DFT results

With PET-OMat-S (machine-learned potential), we obtain for CaMgS₂ (Cmcm, no. 63) (remark: doubtful: the cell is unstable against strain in DFT) a GH of 19.92 GPa, a Hill-averaged Young's modulus of 53.09 GPa, a VRH Poisson's ratio of 0.333, an aggregate compressional wave velocity VP of 5.806 km/s, a polycrystalline shear wave velocity of 2.905 km/s and a Debye temperature derived from elastic moduli of 343.1 K.
Calculations on alpha-CdSO₄ (8 GPa) with PET-OMAD-S (machine-learned potential) yield an atomic volume of 11 Å3/atom. As measured, CdSO4 (Pmn21) at ambient pressure has a volume of 12.12 Å³/atom (diffraction).
With r2SCAN meta-GGA, we obtain for La₃Ga₂ (I4/mmm, no. 139) (biaxial ε∥ = -1.5%, (001) plane) (remark: without LO-TO splitting) a top zone-centre optical mode of 130 cm^-1.
With DFT (PBEsol), we obtain for ordered Si₀.₅Ge₀.₅ (P6̄m2, no. 187) (+1.2% [0001]/[112̄0] shear strain) (remark: without LO-TO splitting) a top zone-centre optical mode of 461 cm^-1. Measurements on Si0.5Ge0.5 (diamond-type random alloy, Fd-3m) find a highest zone-centre phonon of 490 cm⁻¹ (film, 300 K, Raman scattering).